Computed values

When CsOsF6 (space group R-3) is calculated with vdW-DF-cx (remark: doubtful), the electron effective mass is 6.33 electron masses.
When IBr (space group Cmcm) is calculated with optB88-vdW (remark: doubtful: it relaxed to a cell whose proportions differ from the given one's by over 8%), the calculated smallest direct gap is 1.069 eV.
We ran DFT-LDA on KSrRhH6 (space group #216) (+1% biaxial strain parallel to (110)) and found that its calculated band gap is 2.8 eV.
When Cd3HgZn2Te6 (space group P3m1) (at 1 GPa) is calculated with GLLB-SC, the calculated band gap is 0.8 eV.
We ran DFT-LDA on BaPt3Cu2 (space group #191) (remark: without LO-TO splitting) and found that its highest zone-center phonon is 261 cm⁻¹.
We ran HSE06 hybrid DFT on IrPtGe (space group P-62m) and found that its calculated band gap is 0.0 eV.
When Ta3Nb2CN4 (space group P-6m2) is calculated with DFT (PBEsol), the volume is 11 Å³ per atom.
When InTaO4 (space group #14) is calculated with SevenNet-0 (machine-learned potential), the volume is 13 Å³ per atom. In the lab, InTaO4 (P2/c) shows a volume of 11.98 Å³/atom (diffraction).